{"formula": "Br1 Hg1 I1", "sg": "Cm", "xc": "r2SCAN+D4", "ρ [g/cc]": 6.03, "decomposition energy ΔEd (compound minus competing phases) [meV/atom]": 10}
{"formula": "I7 Tl1", "sg": "P4/mbm", "xc": "hybrid DFT (HSE06)", "computed E_gap [eV]": 1.4}
{"formula": "Be2 Bi1 Mn1 Ni4", "sg": "P4/nmm", "xc": "r2SCAN+rVV10", "average volume per atom [Å³/atom]": 13}
{"formula": "zircon-type YbVO4", "xc": "hybrid DFT (HSE06)", "computed E_gap [eV]": 4.5, "measured": "optical gap = 3.79 eV (at an unstated temperature, by optical absorption, on a single crystal)"}